monoclinic Rh3CsO6 in C2/m
functional: r2SCAN
volume: 16.9 Å³/atom

Hf2Si3Se in Cmcm
functional: r2SCAN
volume: 17.2 Å³/atom

trigonal Na24K5 in P-3m1
functional: r2SCAN
volume: 44.1 Å³/atom

rhombohedral Sn2Cs2O3 in R-3m
functional: HSE06
volume: 26.6 Å³/atom
expt.: Sn2Cs2O3 (Pnma): volume 26.63 Å³/atom (diffraction)

orthorhombic Ta5B6 in Cmmm
functional: r2SCAN
volume: 10.6 Å³/atom
expt.: volume 10.61 Å³/atom (diffraction)

orthorhombic GeSi2 in Imma
functional: r2SCAN
volume: 20.9 Å³/atom

trigonal Ge2As2S5 in P-3m1
functional: r²SCAN+rVV10
volume: 19.9 Å³/atom

CsBa7Bi3Se3 in R3
functional: r²SCAN+rVV10
volume: 39.7 Å³/atom

monoclinic AlGa7Ca4O16 in Pm
functional: r2SCAN
volume: 10.2 Å³/atom

trigonal TiCu2BaS4 in P3121
functional: HSE06
volume: 22.2 Å³/atom

Na2BiSbSe4 in P2/m
functional: r²SCAN+rVV10
volume: 25.9 Å³/atom

orthorhombic MgK2S2 in Ibam
functional: r2SCAN
volume: 27.6 Å³/atom